We ran LDA on HfGeSi4N8 in R3m (-1% biaxial strain in the (10-10) plane) and found that its calculated Eg (direct) is 1.423 eV.
We ran r2SCAN on RbCeOSe in Pmm2 and found that its atomic volume is 32 Å^3/atom.
We ran LDA on ZrTiSi2 in Pmm2 (at 5 GPa) and found that its electronic DOS in a window of about ±0.2 eV centered on the Fermi energy is 0.490 states/eV per atom and its average vF is 4.978 10⁵ m/s.
When W3ReSe8 in P-6m2 (6 GPa) is calculated with LDA (remark: doubtful: the average over energy may be far from the value at the Fermi level itself, and can even change the other way), the electronic DOS in a window of about ±0.4 eV centered on the Fermi energy is 0.230 states/eV per atom.
We ran PET-MAD-S 1.6+D3(BJ) (machine-learned potential) on NaAsF4 in R-3m and found that its lowest zone-centre optic mode frequency (negative when imaginary) is -249.7 1/cm.
We ran r²SCAN+rVV10 on WZrSSe3 in P3m1 (remark: doubtful) and found that its electronic DOS in a window of about ±0.2 eV centered on the Fermi energy is 0.143 states/eV per atom.
When Cd2HgF6 in P-3m1 is calculated with PBEsol, the atomic volume is 13 Å^3/atom.
When ordered NbW0.5Mo0.5 in P2/m is calculated with LDA, the transverse elastic wave velocity in the polycrystal is 2.713 km s⁻¹ and the Debye temperature from elastic constants is 360.3 K.
Experiment gives Fe (bct, I4/mmm) a saturation moment per atom of 2.2 μB (40 K, 0.8 nm film on MgO(001), Au capped, polarised neutron reflection). We ran r²SCAN+rVV10 on Fe in I4/mmm and found that its net magnetization is 0.0 μ_B/atom.
We ran LDA on Hf3Zr5N8 in P3m1 and found that its atomic volume is 11 Å^3/atom.
When K2GeAs2 in Ibam is calculated with PET-OMAD-S (machine-learned potential), the lowest zone-centre optic mode frequency (negative when imaginary) is 61.28 1/cm.
Experimentally, SiO2 (Fd-3m) has a volume of 15.04 Å³/atom (diffraction). When ideal β-cristobalite SiO2 is calculated with PET-MAD-S 1.6 (machine-learned potential), the atomic volume is 17 Å^3/atom.
We ran MACE-MPA-0+D3(BJ) (machine-learned potential) on SnGeSi2O8 in P2/m and found that its Hill shear modulus is 147.6 GPa and its polycrystalline Young's modulus (Hill) is 368.4 GPa.
We ran r2SCAN on a nanosheet of TaSe2 and found that its vacuum work function is 5.5 eV.
We ran PBE+D4 on S in P3121 ((11-20) in-plane biaxial strain of +1.6%) and found that its calculated Eg (direct) is 1.705 eV.
Measurements on CuO (C2/c) find a volume of 10.11 Å³/atom (diffraction). When rock-salt CuO is calculated with LDA, the atomic volume is 9 Å^3/atom.
When Ba3Mg2Bi3 in P-4m2 (6 GPa) is calculated with PBE, the atomic volume is 32 Å^3/atom.
When δ-MoN in P63mc ((0001) in-plane biaxial strain of +2%) is calculated with LDA, the perpendicular strain ε⊥ along the (0001) normal is -1.257 %.
We ran r2SCAN on InAl2N3 in Cmc21 (+1.5% [001] uniaxial strain) and found that its energy relative to the unstrained structure is 2.084 meV/atom and its uniaxial stress (tension positive) is 3.812 GPa.
We ran PBE on SnSiO4 in P2 (+1% biaxial strain in the (001) plane) and found that its cell length a is 5.912 Å, its lattice parameter b is 5.195 Å, its unit cell dimension c is 9.436 Å, its density is 3.625 g/cc, its average nearest-neighbor distance is 1.724 Å and its shortest bond length from Si to its first coordination sphere is 1.623 Å.
When PdHgPb4 in I422 (+1% [001] uniaxial strain) is calculated with rSCAN, the electronic DOS in a window of about ±0.2 eV centered on the Fermi energy is 0.395 states/eV per atom.
We ran LAK on AgInClBr in Amm2 and found that its effective mass of electrons is 0.44 mₑ.
We ran LAK on CoPdCu in P-3m1 ((0001) in-plane biaxial strain of +1.5%) and found that its net magnetization is 0.7 μ_B/atom.
When K4PbI6 in Pbam is calculated with PBE (remark: doubtful), the hole conductivity effective mass (directional harmonic mean) is 2.671 mₑ.
We ran r2SCAN on CuGeSb2S5 in P3m1 (-0.5% biaxial strain in the (0001) plane) and found that its electronic DOS in a window of about ±0.2 eV centered on the Fermi energy is 0.452 states/eV per atom.
We ran rev-vdW-DF2 on ordered Sn0.75Ge0.25O in P21 (remark: doubtful) and found that its hole conductivity effective mass (directional harmonic mean) is 1.167 mₑ.
We ran LDA on Ga3NAs2 in P3m1 and found that its Debye temperature from elastic constants is 341.2 K.
We ran PBE on Al3PAsSb in Cm (remark: doubtful: it includes the strain energy of another functional's geometry) and found that its heat of formation is -0.4 eV per atom.
We ran MACE-MPA-0+D3(BJ) (machine-learned potential) on ScIn2YN4 in P3m1 (+3% biaxial strain in the (11-20) plane, other dimensions held) and found that its energy relative to the unstrained structure is 20.35 meV/atom and its mean biaxial stress (tension positive) is 6.613 GPa.
When Fe3PtNi8 in Pmmm is calculated with PBE, the net magnetization is 1.1 μ_B/atom.
When InGaZnO4 in R3m (-1% biaxial strain in the (0001) plane) is calculated with CHGNet 0.3.0 (machine-learned potential), the atomic volume is 12 Å^3/atom.
When ZnSiN2 in R3m (-2.4% biaxial strain in the (0001) plane) is calculated with PET-MAD-S 1.6 (machine-learned potential), the energy relative to the unstrained structure is 16.27 meV/atom and the mean biaxial stress (tension positive) is -10.85 GPa.